Ru2SrGeAs in I4mm, biaxially strained by +1% in the (001) plane
functional: HISS
volume: 19.0 Å³/atom

BaGa2Sb in P4mm
functional: SCAN+rVV10
density of states within about 0.2 eV of the Fermi level: 0.312 states/eV per atom
mean Fermi velocity: 5.424 10⁵ m/s

BSe in P-3m1
functional: r2SCAN+D3(BJ)
density: 4.551 g/cm³
mean distance to the nearest neighbour: 1.885 Å
lattice constant a: 3.252 Å
mean distance from the Se site to its 3 nearest neighbours: 2.090 Å

NbTaPdS4Se2 in Cm
functional: rVV10
density of states within about 0.4 eV of the Fermi level: 0.178 states/eV per atom
highest zone-centre vibration of the computed cell: 358.1 cm⁻¹
energy of mixing from PdTa2S4Se2 and PdNb2S4Se2 in the C2/m structure: -0.190 meV/atom

Ba4SeTe3 in Pmmm, at 4.5 GPa
functional: DFT (r2SCAN)
volume: 37.8 Å³/atom

HgZn3Se2Te2 in Cm
functional: hybrid DFT (HSE06)
computed band gap: 0.97 eV

ZnCd2S2Te in I-4m2
functional: Stillinger-Weber (force field)
bulk modulus: 63 GPa

Ag5Pt in P-6m2
functional: PET-MAD-S 1.6 (machine-learned potential)
remark: without LO-TO splitting
top optical phonon: 165 cm-1

BN in Fmm2, sheared by +6.75% between the [001] and [100] axes
functional: GFN1-xTB (tight binding)
remark: without LO-TO splitting
top optical phonon: 1294 cm-1
observed: unstrained BN (hexagonal, P63/mmc): highest zone-centre phonon 1370 cm⁻¹ (Lorentz oscillator parameters from literature infrared data)

AlSnSe in P4/nmm
functional: DFT (PBEsol)
density of states within about 0.2 eV of the Fermi level: 0.407 states/eV per atom

Cu2RuSc2 in I4/mmm
functional: DFT (r2SCAN)
volume: 15.5 Å³/atom

InAl3As2Sb2 in R3m, +1.5% biaxial strain in the (0001) plane
functional: DFT (r2SCAN)
computed smallest direct gap: 0.771 eV

Al4CuIr in P4/mcc
functional: hybrid DFT (HSE06)
computed band gap: 0.00 eV

Pb5SSe3Te in R3m
functional: hybrid DFT (HSE06)
computed smallest direct gap: 0.889 eV

GaLiRb2F6 in Fm-3m
functional: hybrid DFT (HSE06)
computed smallest direct gap: 8.852 eV

WMo2B6 in R-3m
functional: DFT (r2SCAN)
density of states within about 0.2 eV of the Fermi level: 0.329 states/eV per atom

InScSb2Se6 in Pm
functional: rVV10
computed band gap: 0.00 eV

η-Sn4Au in Ccce, +1.6% biaxial strain in (010), no Poisson relaxation
functional: DFT (PBEsol)
computed band gap: 0.00 eV

α-Li2O, biaxially strained by -3% in the (110) plane
functional: HSE06+BSE
binding energy of the lowest direct exciton: 0.990 eV
energy of the lowest bright exciton: 6.428 eV
refractive index at 589 nm with excitons: 1.817
observed: unstrained Li2O (cubic, Fm-3m): refractive index 1.644 (at 589 nm, 298 K)

Rb2Ag2TiSe4 in C222
functional: DFT (PBEsol)
lowest optical phonon at the zone centre (negative if imaginary): 31.15 cm⁻¹
mean electronic relative permittivity: 5.735
long-wavelength refractive index (mean over directions): 2.395

B3 BeTe, sheared by +0.75% between the [110] and [001] axes
functional: revPBE0
computed smallest direct gap: 5.138 eV
energy relative to the unstrained cell: 0.223 meV/atom
shear stress: 0.389 GPa
observed: unstrained BeTe (F-43m): smallest direct gap 4.2 eV

HfCu2MgTe4 in I-42m
functional: DFT (r2SCAN)
energy of formation: -0.53 eV/atom

CdMgCs2AsP in I212121
functional: DFT (PBEsol)
energy of mixing from Cs2MgCdP2 and Cs2MgCdAs2 in the P-4m2 structure: 1.996 meV/atom

zinc-blende MgSe in F-43m
functional: SOGGA11
static permittivity: 7.0